Simulation summary

DFT-LDA gives MoReS4 (space group P-6m2) (at 6 GPa) a volume per atom of 15.3 Å³/atom.
As measured, Ca2N (R-3m) at ambient pressure has a volume of 24.02 Å³/atom (298 K, diffraction). GGA-PBE predicts that Ca2N (space group R-3m) (at 4.5 GPa) has a volume per atom of 21.6 Å³/atom.
MACE-MPA-0 (machine-learned potential) predicts that SnHfCaPbO6 (space group F-43m, No. 216) has a volume per atom of 13.9 Å³/atom.
PET-OMat-S (machine-learned potential) predicts that SnCoCu2 (space group Fm-3m, No. 225) has a volume per atom of 13.9 Å³/atom.
When Ir (Fm-3m) is measured, the volume is 14.15 Å³/atom (diffraction). r2SCAN+rVV10 gives face-centered cubic iridium a volume per atom of 14.1 Å³/atom.
PBE+U predicts that Mn2KRb3O6 (space group P63/mcm, No. 193) has a volume per atom of 15.2 Å³/atom.
PET-OMat-S (machine-learned potential) gives VTaO4 (space group P-4m2) a volume per atom of 10.3 Å³/atom.
GGA-PBE predicts that zinc-blende Si0.5Ge0.5 (biaxially strained by -0.75% in the (001) plane) has a volume per atom of 21.9 Å³/atom.
DFT-LDA predicts that Sb4SeTe5 (space group R-3m) (-2.25% biaxial strain in the (001) plane) has a volume per atom of 29.8 Å³/atom.
As measured, NaHSeO4 (P21/c) has a volume of 13.01 Å³/atom (diffraction). MACE-MPA-0 (machine-learned potential) gives sodium biselenate (NaHSeO4) (space group P21/c, No. 14) a volume per atom of 14.0 Å³/atom.
rVV10 gives SnZnSeTe (space group R3m) a volume per atom of 29.6 Å³/atom.
MACE-MPA-0 (machine-learned potential) gives FeIr (space group R-3m, No. 166) a volume per atom of 13.4 Å³/atom.